RPBE run on tremolite (Ca2Mg5Si8O22(OH)2) finished: volume per atom = 12.0 A^3/atom; vs measured: volume 11.03 Å³/atom (diffraction)
r²SCAN run on scheelite-type BaWO4 (I41/a) finished: second-order elastic constant C33 = 85.4 GPa, second-order elastic constant C44 = 28.5 GPa, second-order elastic constant C66 = 35.9 GPa
vdW-DF3-opt2 run on YAG (Y3Al5O12) (Ia-3d) (remark: without LO-TO splitting) finished: maximum zone-center phonon frequency (no LO-TO splitting) = 848 cm-1; vs measured: highest zone-centre phonon 857 cm⁻¹ (garnet, powder, 300 K, Raman spectroscopy)
AM05 run on tetragonal scheelite BiVO4 (I41/a) finished: lattice constant a = 5.115 Å, unit-cell edge length c = 11.616 Å; vs measured: a = 5.147, c = 11.722 Å (tetragonal scheelite type)
PET-OMat (a learned potential that was trained on PBE), at its own relaxed structure and not DFT's run on C40 TaSi2 finished: volume per atom = 14.7 A^3/atom; vs measured: volume 14.47 Å³/atom (diffraction)
optB86b-vdW run on hexagonal Sc5Ge3 (P6_3/mcm, no. 193) finished: lattice constant a = 7.906 Å, unit-cell edge length c = 5.848 Å; vs measured: a = 7.94, c = 5.88 Å (hexagonal)
RPBE run on orthorhombic CsCdAuS2 (Cmme, no. 67) finished: calculated smallest direct band-gap energy Eg,dir = 2.40 eV
GGA-PBEsol run on cubic Fe3Si (Fm-3m, no. 225) finished: P-wave velocity = 6.90 km s⁻¹, transverse speed of sound = 3.81 km s⁻¹, Debye temperature = 567 K; vs measured: Debye temperature 435 K